According to r²SCAN+rVV10, AuMgY (space group P-62m) has a density of states within about 0.4 eV of the Fermi level of 0.761 states/eV per atom.

At the PBE level, CdNiSe2 (space group R3m) shows a density of states within about 0.2 eV of the Fermi level of 0.822 states/eV per atom, a mean Fermi velocity of 3.115 10⁵ m/s, a spin polarisation near the Fermi level of -30.82 % and a largest spin moment on one atom of 0.676 μB.

According to LDA, a 2D sheet of InSbSe2Te (remark: doubtful) has an ionization energy of 4.92 eV.

According to PBE, the (11-20) surface of ordered Ta0.5Nb0.5C (space group P-6m2) (4.5 Å film) has a density of states within about 0.2 eV of the Fermi level of 0.603 states/eV per atom.

In the lab, bulk Ag2BaS4Sn (I222) shows a band gap of 1.77 eV (powder, UV-Vis-NIR diffuse reflectance). At the LDA level, the (010) surface of Ag2BaS4Sn (space group I222) (3.6 Å film) shows a calculated band gap of 1.92 eV.

At the LDA level, the (10-10) surface of Ag3AsCa3P2 (space group P-62m) (12.1 Å film) (remark: doubtful: it includes the strain energy of another functional's geometry) shows a surface energy of 1.23 J/m2.

As measured, Ge2Sb2Te5 (trigonal, P-3m1) has a density of 6.441 g/cm³ (X-ray density). At the r²SCAN level, Ge2Sb2Te5 (space group Cm) shows a lattice constant a of 13.59 Å, a lattice constant b of 6.083 Å, a lattice constant c of 9.589 Å, a density of 5.954 g/cm³, a mean distance to the nearest neighbour of 2.817 Å and a β of the conventional cell of 133.8 °.

At the PBEsol+D3(BJ) level, ordered AlAs0.5P0.5 (space group P-4m2) (remark: doubtful) shows a mean electronic relative permittivity of 8.829 and a long-wavelength refractive index (mean over directions) of 2.971.

At the PBE level, the (111) surface of vacancy-ordered double perovskite rubidium hexachlorotitanate (space group Fm-3m) (17.7 Å film) shows an electron affinity of 4.50 eV.

According to PBEsol, a 2D sheet of SSe5Ti3 has an electron affinity of 5.74 eV.

At the PET-OMAD-S (machine-learned potential) level, a neutral vacancy on the indium sublattice in Ag3Cu2In (space group P-6m2) (24-atom cell, from the pure elements) shows a defect formation energy of -0.20 eV.

At the PBE level, Al9AuCaCo (space group P-6m2) shows a density of states within about 0.4 eV of the Fermi level of 0.340 states/eV per atom.

According to RPBE, a neutral Nb vacancy in Na2TaNbO6 (space group R3) (40-atom cell, from the pure elements) (remark: doubtful: it includes the strain energy of another functional's geometry) has a defect formation energy of 15.70 eV.

At the PBEsol level, the (11-20) surface of tungsten phosphide (space group P-6m2) (9.6 Å film) shows a density of states within about 0.2 eV of the Fermi level of 0.728 states/eV per atom.

According to HSE06, Al2GaInO6 (space group R3) (remark: doubtful: it includes the strain energy of another functional's geometry) has an energy of mixing from InAl3O6 and InGa3O6 in the R3 structure of 11.99 meV/atom.

Experimentally, FeRu2Sn (Fm-3m) has a saturation moment per atom of 0.825 μB (Heusler, 77 K, in a field of 7 kOe). According to WC, L21 FeRu2Sn has a net moment of 1.01 μB/atom.